At the DFT-PBEsol level, ScVO4 (P2/c) shows an atomic volume of 10.1 Å³ per atom. Measurements on ScVO4 (I41/amd) find a volume of 11.72 Å³/atom (diffraction). At the rSCAN level, Cd$_{2}$Mg$_{3}$S$_{2}$Te$_{3}$ (R3m) (+2% biaxial strain in the (0001) plane, other dimensions held) shows a calculated band gap of 1.05 eV. At the DFT-PBEsol level, Sr$_{2}$Cr$_{3}$As$_{2}$O$_{2}$ (I-4m2) shows a DOS within ~0.2 eV of E$_{F}$ of 0.491 states/eV per atom, a spin polarisation near the Fermi level of 44.27 % and a highest spin moment of any atom of 2.701 μB. Experimentally, Sr2Cr3As2O2 (I4/mmm) has an ordered moment of 2.19 μB (for Cr, 4 K, neutron powder diffraction). According to DFT-PBEsol, La$_{3}$AlO (Pm-3m) (+1.12% shear strain between [110] and [001]) has a wavenumber of the lowest-lying optical phonon at the Brillouin zone centre (negative if imaginary) of 88.35 1/cm. At the PET-OMat-S (machine-learned potential) level, Cr$_{3}$N (P6$_{3}$22) (-3% biaxial strain in the (0001) plane) shows a wavenumber of the lowest-lying optical phonon at the Brillouin zone centre (negative if imaginary) of 125.3 1/cm. According to DFT-HSE06, antiperovskite tetramanganese nitride (Pm-3m) (at 6 GPa) has a DOS within ~0.2 eV of E$_{F}$ of 0.518 states/eV per atom, a spin polarisation near the Fermi level of -81.76 % and a highest spin moment of any atom of 4.184 μB. In experiments on Mn4N (Pm-3m) at ambient pressure, the ordered moment is 3.9 μB (for Mn, corner site, neutron diffraction). At the MVS level, MgHg$_{2}$Zn$_{2}$Se$_{5}$ (Imm2) shows a conduction-band effective mass of 0.16 mₑ. According to RS-DDH+SOC, magnesium indium selenide (MgIn$_{2}$Se$_{4}$) (P-42m) has a calculated direct gap E$_{g}$,dir of 2.135 eV. According to DFT-PBEsol, K$_{3}$RbBeSb$_{2}$ (R3m) has an atomic volume of 40.3 Å³ per atom. At the WC level, BaPbC$_{4}$N$_{4}$S$_{4}$ (C2) (remark: doubtful: it includes the strain energy of another functional's geometry) shows a heat of formation of -0.15 eV/atom. According to DFT-r2SCAN, MgZnSe2 (P-4m2) (at 2 GPa) has a mean κ$_{lat}$ (T = 300 K) of 15.32 W/(m K), a κ$_{L}$ (⊥ c, 300 K) of 16.18 W/(m K), a κ$_{L}$ along the c axis at 300 K of 13.60 W/(m K) and an average κ$_{L}$ at 300 K (isotopically pure) of 16.21 W/(m K). At the rSCAN level, Sc$_{3}$As$_{2}$S (P-3m1) (+2.4% biaxial strain in the (0001) plane) shows a DOS within ~0.2 eV of E$_{F}$ of 0.317 states/eV per atom. According to DFT-PBEsol, La$_{2}$Sc$_{2}$InN$_{5}$ (R3m) has a heat of formation of -1.20 eV/atom. According to PBEsol+D3(BJ)-ATM, GaAlBP$_{3}$ (Imm2) has an isotropic aggregate V$_{P}$ of 7.642 km/s, a speed of sound (shear waves, polycrystal) of 4.375 km/s and a Debye characteristic temperature from elastic data of 565.4 K. At the DFT-PBEsol level, Sc2SeO (R-3m) shows an elastic stiffness c13 of 76.46 GPa, an elastic stiffness c33 of 224.6 GPa, an elastic stiffness c44 of 88.14 GPa, an isotropic Poisson ratio (VRH) of 0.236, an isotropic aggregate V$_{P}$ of 6.705 km/s and a speed of sound (shear waves, polycrystal) of 3.943 km/s. At the DFT-PBEsol level, Pb$_{3}$Ge$_{3}$S$_{2}$Se$_{2}$Te$_{2}$ (Cm) shows a heat of formation of -0.30 eV/atom. According to DFT-r2SCAN, Sc$_{2}$RhZn (P4/mmm) has a wavenumber of the lowest-lying optical phonon at the Brillouin zone centre (negative if imaginary) of 120.5 1/cm. At the PET-MAD-S 1.6 (machine-learned potential) level, Hf4RhZn (P4/mmm) shows an elastic stiffness c44 of 77.88 GPa, an isotropic Poisson ratio (VRH) of 0.323, an isotropic aggregate V$_{P}$ of 3.777 km/s, a speed of sound (shear waves, polycrystal) of 1.930 km/s and a Debye characteristic temperature from elastic data of 240.9 K. At the PBEsol+U level, Cu$_{2}$AlGaTe$_{4}$ (I-4) (remark: doubtful) shows an ε(0) of 12.1. According to GFN1-xTB (tight binding), Al$_{4}$NPAs$_{2}$ (P-42m) (-1% biaxial strain in the (001) plane) (remark: without LO-TO splitting) has a highest optical phonon frequency at Γ of 411 1/cm. According to LDA (VWN), NiMoO3 (R-3) has a magnetization M of 0.19 μ_B/atom. According to DFT (LDA), SnGe$_{3}$O$_{4}$ (P1) (+2.25% biaxial strain in the (001) plane, other dimensions held) has a calculated direct gap E$_{g}$,dir of 1.875 eV. At the AK13 level, RbKCdO2 (I4mm) shows an average high-frequency dielectric constant of 2.760 and a long-wavelength refractive index n$_{∞}$ averaged over polarisation directions of 1.661. At the DFT-HSE06 level, GaAl$_{6}$N$_{3}$P$_{4}$ (R3m) shows a calculated band gap of 0.22 eV. According to WC, L12 TiPd$_{3}$ (+1% biaxial strain in the (001) plane) has a DOS within ~0.2 eV of E$_{F}$ of 0.607 states/eV per atom, an average Fermi velocity of 2.018 10⁵ m/s, an energy difference ΔE with respect to the unstrained lattice of 2.818 meV atom⁻¹ and an average in-plane stress (tensile positive) of 2.790 GPa. At the DFT-r2SCAN level, Nb$_{2}$ZrTiN$_{4}$ (P3m1) shows a phonon contribution to the basal-plane electrical resistivity at 300 K of 80.89 μΩ·cm, a 300 K lattice-scattering resistivity along c of 49.86 μΩ·cm, an electron-phonon coupling constant λ of 0.541 and an electron MFP at 300 K of 3.495 nm. At the r2SCAN0 level, Ca$_{4}$N$_{2}$ClI (P-6m2) shows a calculated direct gap E$_{g}$,dir of 4.568 eV. At the DFT-PBEsol level, BeZnSi$_{2}$As$_{4}$ (I-4) shows a heat of formation of -0.18 eV/atom. According to SCAN, Sr$_{2}$ScAlO$_{6}$ (Fm-3m) has a heat of formation of -3.04 eV/atom. According to BEEF-vdW, HfSe (P-6m2) (on the lattice of TiSe) has a DOS within ~0.2 eV of E$_{F}$ of 0.083 states/eV per atom. At the DFT-PBEsol level, ZrCu2Ni2Ga (Imm2) (-0.5% biaxial strain in the (001) plane) shows an atomic volume of 13.0 Å³ per atom. At the DD-r2SCANH level, K$_{2}$CdSiTe$_{4}$ (I-42m) (+2.4% shear strain between [110] and [001]) shows a calculated direct gap E$_{g}$,dir of 2.334 eV.